Computed values

## BaScSn (space group P4/nmm)
PBEsol results
computed band gap: 0.00 eV

## AlLaRu2Ge2 (space group P4mm, No. 99)
rev-vdW-DF2 results
volume: 19.7 Å³/atom

## AgPt3Cu2Al2 (space group Fmmm, No. 69)
PET-MAD-S 1.6 (machine-learned potential) results
formation energy: -0.56 eV/atom

## SrMg3S4 (space group Cmmm)
M06 results
computed smallest direct gap: 4.369 eV

## double perovskite Ba2YSbO6
LDA results
remark: without LO-TO splitting
highest zone-center phonon frequency: 765 cm-1

## Fe3GaSi2 (space group P6/mmm)
r2SCAN results
density: 6.021 g/cm³
mean distance to the nearest neighbour: 2.409 Å
lattice constant a: 4.915 Å
lattice constant c: 3.868 Å
mean distance from the Si site to its 9 nearest neighbours: 2.545 Å

## NbAs2 (space group C2/m)
r2SCAN results
lattice constant a: 9.374 Å
lattice constant b: 3.418 Å
lattice constant c: 7.839 Å
density: 7.375 g/cm³
mean distance to the nearest neighbour: 2.609 Å
β of the conventional cell: 119.5 °
experiment: a = 9.354, b = 3.381, c = 7.799 Å (on the paper's own axes), density 7.41 g/cm³ (monoclinic)

## PtNi (space group R-3m, No. 166)
MACE-MPA-0 (machine-learned potential) results
lowest optical phonon at the zone centre (negative if imaginary): 118.7 cm⁻¹

## TiNb2MoN4 (space group P3m1, No. 156)
HSE06 results
formation energy: -1.04 eV/atom

## Mg2TaIn (space group P4/mmm, No. 123)
LDA results
volume: 18.4 Å³/atom

## TlSnGaF6 (space group P3, No. 143)
r2SCAN results
volume: 16.4 Å³/atom

## KLaSe2 (space group P-3m1, No. 164)
PET-OMAD-S (machine-learned potential) results
lowest optical phonon at the zone centre (negative if imaginary): 69.66 cm⁻¹
mean lattice thermal conductivity at 300 K: 1.580 W/(m K)
lattice thermal conductivity across the c axis at 300 K: 1.780 W/(m K)
lattice thermal conductivity along the c axis at 300 K: 1.179 W/(m K)
mean lattice thermal conductivity at 300 K with a single isotope of each element: 1.589 W/(m K)

## PtCoNi2Ge2 (space group P4mm, No. 99)
MACE-MPA-0 (machine-learned potential) results
highest zone-centre vibration of the computed cell: 307.7 cm⁻¹
energy of mixing from PtNi3Ge2 and PtCo3Ge2 in the P4mm structure: 2.446 meV/atom

## Mg6AlGe (space group P4/mmm, No. 123)
HSE06 results
computed band gap: 0.00 eV

## Y2AgAuTe (space group P-6m2, No. 187), at 6 gigapascals
PBEsol results
remark: without LO-TO splitting
highest zone-center phonon frequency: 218 cm-1

## Ga2Al2BN5 (space group Imm2, No. 44)
AM05 results
volume: 9.8 Å³/atom